Simulation summary

tetragonal VGaSr$_{2}$O$_{6}$ (P4/mmm); PBEsol; atomic volume 11.4 Å^3/atom
Na3As-type Rb$_{3}$As (P6$_{3}$/mmc); MACE-MPA-0 (machine-learned potential); lowest ω$_{opt}$(Γ) (< 0 if imaginary) 35.12 1/cm
2H-GaP, +3.6% [0001]/[11$\bar{2}$0] shear strain; SevenNet-l3i5 (machine-learned potential); energy relative to the unstrained structure 2.769 meV per atom; σ$_{shear}$ 1.178 GPa
Li2Nb4O11 (C2/m), at 3 GPa; rev-vdW-DF2 (remark: doubtful); average electron effective mass 1.22 m_e
trigonal Zn$_{5}$CdS$_{6}$ (P3m1), 0.5 GPa; PBE+D3(BJ); atomic volume 20.0 Å^3/atom
WSe3 (P4/ncc); PBE; average electron effective mass 0.71 m_e
monoclinic NbTi$_{3}$B$_{4}$ (Pm), (010) biaxial strain, ε = -2.4%; PBE; distance from Nb to its farthest first-shell neighbor 2.491 Å; strain along the (010) plane normal 0.941 %
monoclinic GeHf$_{2}$O$_{6}$ (C2); r2SCAN0; theoretical minimum direct energy gap 6.986 eV
Ca2WN2 (C2/m), +3% biaxial strain in the (100) plane; PBE; density of states within about 0.2 eV of the Fermi energy 0.428 states/eV per atom; energy relative to the unstrained structure 14.43 meV per atom; average in-plane normal stress (+ tensile, − compressive) 4.426 GPa
orthorhombic AlBNP (Pmm2); rev-vdW-DF2; atomic volume 16.2 Å^3/atom
cubic RuTiBa$_{2}$O$_{6}$ (Fm$\bar{3}$m), Fm-3m starting geometry; SevenNet-l3i5 (machine-learned potential); E$_{form}$ -2.42 eV/atom
orthorhombic VTiPb$_{2}$S$_{6}$ (Pmm2), under biaxial strain of +1.6% in the (001) plane, other dimensions fixed; HSE06; maximum atom-resolved spin moment 0.999 μ_B
orthorhombic CoFe$_{3}$ (Cmmm); PBE; atomic volume 11.5 Å^3/atom
rhombohedral Ni$_{3}$TeO$_{6}$ (R3), (0001) biaxial strain, ε = +1%; SevenNet-0 (machine-learned potential); energy relative to the unstrained structure 1.640 meV per atom; average in-plane normal stress (+ tensile, − compressive) 2.439 GPa
hexagonal Mn$_{2}$P (P$\bar{6}$2m); PBEsol; atomic volume 11.1 Å^3/atom [experiment: volume 12.26 Å³/atom (diffraction)]
orthorhombic W$_{3}$TaTe$_{8}$ (Imm2); LDA; atomic volume 24.5 Å^3/atom